Simulation summary

BiBr5Sr4(100) slab (#12), film 9.2 angstroms in thickness | r2SCAN | electron affinity: 1.72 eV
CsGdS2 (#194), neutral Cs vacancy, supercell size: 32 atoms, reference: pure elements | PBEsol | defect formation energy: 3.07 eV
As2NbSi2Zr (#99), Hf dopant on a Zr site, 1 out of 4 | r2SCAN-L (remark: doubtful: it includes the strain energy of another functional's geometry) | substitution energy: 0.22 eV
HfTiSSe3 (C2/m), sheet, 2 layers | r2SCAN+D3(BJ) | ionization energy: 5.67 eV
La2MgPt3Sn4 (#21), Bi dopant on a Sn site (site 3 of 3), 1 out of 12 | BEEF-vdW (remark: doubtful: it includes the strain energy of another functional's geometry) | substitution energy: 0.32 eV
Al2GaO6Sc (#146), Sn dopant on an Al site (site 2 of 2), 1 out of 8 | revTPSS | net spin moment of the cell: 0.926 μB | largest spin moment on one atom: 0.299 μB
In2GaAlAs4 (P-4m2), neutral In vacancy, 32-atom cell, from the pure elements | r2SCAN | defect formation energy: 3.93 eV
β-NaS (P63/mmc) | PBEsol+D3 | energy of formation: -0.95 eV/atom; vs expt.: formation enthalpy = -398 kJ/mol for Na2S2 (powder, 298.15 K, experimental value quoted from the National Bureau of Standards tables)
AsBaCu (#194), neutral interstitial Cu, 24-site supercell | r2SCAN+SOC | density of states within about 0.4 eV of the Fermi level: 0.255 states/eV per atom
Mo2TaTi (#99) | HSE06 (remark: doubtful: it includes the strain energy of another functional's geometry) | energy of formation: -0.07 eV/atom
scheelite calcium tungsten oxide, Ru dopant on a Ca site, 1 out of 8 | HSE06 | calculated widest gap near the Fermi level: 2.722 eV | calculated gap between filled and empty levels: 2.722 eV | net spin moment of the cell: 4 μB | largest spin moment on one atom: 3.285 μB
ClF2Na(10-10) slab (#166), film 5.4 angstroms in thickness | HSE06 | calculated smallest direct gap: 3.849 eV